[PBEsol] triclinic nickel(II) metavanadate: volume = 10.5 Å³/atom; vs experiment: volume 10.88 Å³/atom (diffraction)
[GFN1-xTB (tight binding)] NiCoSi2 (space group P4/mmm), -2.4% biaxial strain in the (100) plane: volume = 11.7 Å³/atom
[revTPSS] Nb5ZrCN5 (space group P3m1), at 8 GPa: density of states within about 0.4 eV of the Fermi level = 0.401 states/eV per atom
[PBEsol] InAgO (space group P-42m): energy of formation = -0.22 eV/atom